- C2 Ge1 Si1 in R3m, -2.4% biaxial strain in the (11-20) plane: HSE06@PBE calculated lowest direct bandgap 2.816 eV
- Ge1 Hf2 in I4/mcm: DFT (PBEsol) bulk modulus B 145 GPa
- body-centered cubic W: r2SCAN meta-GGA near-Fermi-level density of states (DOS, window half-width ≈ 0.2 eV) 0.395 states/eV per atom, mean Fermi speed 8.558 10⁵ m/s, intraband plasma frequency ω_p (isotropic average) 7.514 eV, directionally averaged resistivity–mean free path product 8.902 10⁻¹⁶ Ω m²; vs experiment: plasma energy 7 eV (infrared surface-wave interferometry); W (Im-3m): product of resistivity and mean free path 10.1 10⁻¹⁶ Ω m² (film, by Fuchs' model, Fuchs-Sondheimer fit of resistivity against thickness)
- NbRuNiAl in P4mm: DFT (PBEsol) density ρ 8.456 g/cm³, mean NN distance 2.563 Å, a-axis lattice constant 2.966 Å, c-axis length 6.245 Å, average Nb-site bond length (14 nearest neighbors) 2.828 Å